MoW₃Se₄Te₄ [#25], under uniaxial strain of +2% in the [001] direction; PBE+D3(BJ); average volume per atom: 22.5 Å³ per atom
La₂YAlO₆ (lanthanum yttrium aluminum oxide) [#156]; r2SCAN meta-GGA; average volume per atom: 13.8 Å³ per atom
B1 lithium chloride, under uniaxial strain of -2% in the [111] direction; PET-MAD-S 1.6 (machine-learned potential); average volume per atom: 16.6 Å³ per atom; vs observed: unstrained LiCl (Fm-3m): volume 17.00 Å³/atom (diffraction)
YGe2NbO8 [I-4], -1% uniaxial strain along [100]; SevenNet-l3i5 (machine-learned potential); average volume per atom: 11.0 Å³ per atom
PbFeBO4 [Pnma]; PBE+U; average volume per atom: 13.2 Å³ per atom; vs observed: volume 12.39 Å³/atom (293 K, diffraction)
CSiO₄ [#216]; DFT (PBE); average volume per atom: 13.6 Å³ per atom
CoPd₃ intermetallic [#194], at p = 4 GPa; DFT (PBEsol); average volume per atom: 13.5 Å³ per atom
Cr₆RuIrN₂ (chromium ruthenium iridium nitride) [#123], +2% biaxial strain parallel to (001); DFT (PBE); average volume per atom: 11.4 Å³ per atom
FeNi2Cu [R3m]; MACE-MPA-0 (machine-learned potential); average volume per atom: 11.5 Å³ per atom
V₂MnNi intermetallic [#123]; DFT (PBEsol); average volume per atom: 11.6 Å³ per atom
Na₂AgInF₆ (sodium silver indium fluoride) [#225]; MACE-MPA-0+D3(BJ) (machine-learned potential); average volume per atom: 17.7 Å³ per atom
Zr₂V₃W₄Mo intermetallic [#35], under uniaxial strain of +1% in the [010] direction; r2SCAN meta-GGA; average volume per atom: 16.1 Å³ per atom
Ba2SrTi3O9 [Cmmm]; DFT (PBE); average volume per atom: 12.7 Å³ per atom
Al₂ZnS₂Se₂ [#35]; SevenNet-0+D3(BJ) (machine-learned potential); average volume per atom: 21.8 Å³ per atom
FePt2Ni [P4/mmm], at 4.5 GPa; DFT (PBE); average volume per atom: 13.5 Å³ per atom
MgCdHgSe₃ (magnesium cadmium mercury selenide) [#156], +1.6% biaxial strain parallel to (112̄0); MACE-MPA-0 (machine-learned potential); average volume per atom: 30.0 Å³ per atom
Ag3Cu3Sn2 [Pm], -1% uniaxial strain along [001]; PET-OMat-S (machine-learned potential); average volume per atom: 17.0 Å³ per atom
WP2 [C2/m], +0.8% uniaxial strain along [010]; rev-vdW-DF2; average volume per atom: 14.9 Å³ per atom; vs observed: unstrained WP2 (C2/m): volume 14.60 Å³/atom (diffraction)
WZrC₂ (tungsten zirconium carbide) [#156]; DFT (PBEsol); average volume per atom: 13.5 Å³ per atom
NaBiHf2O6 [P4/mmm], at 10 GPa; DFT (PBEsol); average volume per atom: 12.9 Å³ per atom
LiMgAuSn intermetallic [#216]; PET-OMat-S (machine-learned potential); average volume per atom: 18.6 Å³ per atom; vs observed: volume 16.89 Å³/atom (diffraction)
Ti₂NbMoSi₈ (titanium niobium molybdenum silicide) [#25]; PET-OMat-S (machine-learned potential); average volume per atom: 14.5 Å³ per atom
TaRuCo₂ intermetallic [#123]; DFT-LDA; average volume per atom: 12.2 Å³ per atom
ordered Zr₀.₂₅Hf₀.₇₅O₂ [#8]; SevenNet-l3i5 (machine-learned potential); average volume per atom: 14.9 Å³ per atom
MnSnO4 [Cmmm]; DFT (PBE); average volume per atom: 11.1 Å³ per atom
ordered Sn₀.₃₇₅Si₀.₆₂₅ [#35]; r2SCAN meta-GGA; average volume per atom: 25.1 Å³ per atom
Fe₆LiGe₃Si [#160], under uniaxial strain of -3.6% in the [0001] direction; DFT (PBE); average volume per atom: 12.4 Å³ per atom
Li4SbTaO6 [C2]; DFT (PBE); average volume per atom: 11.0 Å³ per atom
LaPt₃Ga₂ intermetallic [#191], +1% biaxial strain parallel to (0001); MACE-MPA-0 (machine-learned potential); average volume per atom: 18.8 Å³ per atom
PbSiCl₆ [#5], under uniaxial strain of -2.4% in the [100] direction; MACE-MPA-0+D3(BJ) (machine-learned potential); average volume per atom: 28.9 Å³ per atom
BaCrS₂ (barium chromium sulfide) [#129]; DFT (PBEsol); average volume per atom: 23.1 Å³ per atom
Fe₉Co₇ intermetallic [#221], under uniaxial strain of -1.6% in the [110] direction; MEAM (force field); average volume per atom: 11.6 Å³ per atom